First-principles data

SevenNet-0 (machine-learned potential) gives SrLaPS [No. 160] (remark: without LO-TO splitting) an ω_max(Γ) of 245 cm⁻¹.
r2SCAN predicts that SrHfPt [No. 129] has an electron-phonon resistivity at 300 K of 32.7 μΩ-cm.
PBEsol predicts that MgScPtAg [No. 216] has a K0 of 113 GPa.
rev-vdW-DF2 gives Ag3CuAu2Sn2 [No. 38] a D(E) averaged from about 0.2 eV below to about 0.2 eV above EF of 0.275 states/eV per atom.
PBEsol gives wurtzite ZnO (-3% biaxial strain in the (10-10) plane, other dimensions held) a lowest zone-center optical phonon frequency (negative if imaginary) of 75.53 cm⁻¹.
TM predicts that TaNb5S6 [No. 162] (+2% biaxial strain in the (0001) plane) has an atomic volume of 15.6 A^3/atom.
PBEsol predicts that 2H-BaNiO3 (-1.5% biaxial strain in the (10-10) plane) has a lowest zone-center optical phonon frequency (negative if imaginary) of 31.00 cm⁻¹.
LAK gives Y3MoRu4 [No. 123] a formation enthalpy of -0.22 eV atom⁻¹.
r2SCAN gives spinel Ni2GeO4 (at 4 GPa) a net magnetic moment μ of 0.57 μB per atom.
r2SCAN gives SrGaBS4 [No. 125] a density of 3.098 g/cm3, an average nearest-neighbor distance of 2.173 Å, an a of 7.425 Å, a c lattice constant of 5.763 Å and a mean distance d_avg of the 4 nearest atoms from the B site of 1.971 Å.
r2SCAN predicts that LuSbTe [No. 139] has a formation enthalpy of -1.09 eV atom⁻¹.
r2SCAN+D3(BJ) predicts that CdPSeO2 [C2/m] has a formation enthalpy of -1.33 eV atom⁻¹.
r2SCAN+SOC gives NbV2C [Cmcm] a formation enthalpy of -0.45 eV atom⁻¹.
rVV10 predicts that SrPb2O2I2 [C2/m] (+1% biaxial strain in the (001) plane) has a lowest zone-center optical phonon frequency (negative if imaginary) of 39.86 cm⁻¹.
PBEsol predicts that In4LaY [No. 216] has a formation enthalpy of -0.48 eV atom⁻¹.
r2SCAN+rVV10 predicts that Sc2ZnSi2 [No. 127] has an atomic volume of 17.1 A^3/atom.
PBEsol predicts that HfZr2S6 [No. 12] has a formation enthalpy of -1.54 eV atom⁻¹.
PBEsol predicts that Ni2CuSn [No. 139] (-2% biaxial strain in the (001) plane) (remark: without LO-TO splitting) has an ω_max(Γ) of 250 cm⁻¹.
PET-OMAD-S (machine-learned potential) gives Cd4S3Te [P3m1] a formation enthalpy of -0.54 eV atom⁻¹.
HSE06 predicts that Li4AgCl5 [No. 160] (+2% uniaxial strain along [1-100]) has a computed E_gap of 4.21 eV.
r2SCAN predicts that TiWGe2Si2 [No. 5] has a D(E) averaged from about 0.2 eV below to about 0.2 eV above EF of 0.301 states/eV per atom, a free-carrier plasma energy averaged over all directions of 2.846 eV and a ρ0λ averaged over transport directions of 25.72 10⁻¹⁶ Ω m².
Measurements on Ga0.25Al0.75N (alloy, wurtzite, P63mc) find a band gap of 5.25 eV (film, 300 K, deep-UV photoluminescence). LDA gives ordered Ga0.25Al0.75N [No. 12] (-1.5% biaxial strain in the (001) plane, other dimensions held) a computed Eg (direct) of 3.751 eV.
SevenNet-0 (machine-learned potential) predicts that Mg2ZrTaN4 [No. 10] has an atomic volume of 11.1 A^3/atom.
LDA predicts that MgPtCu4 [F-43m] has a D(E) averaged from about 0.2 eV below to about 0.2 eV above EF of 0.354 states/eV per atom.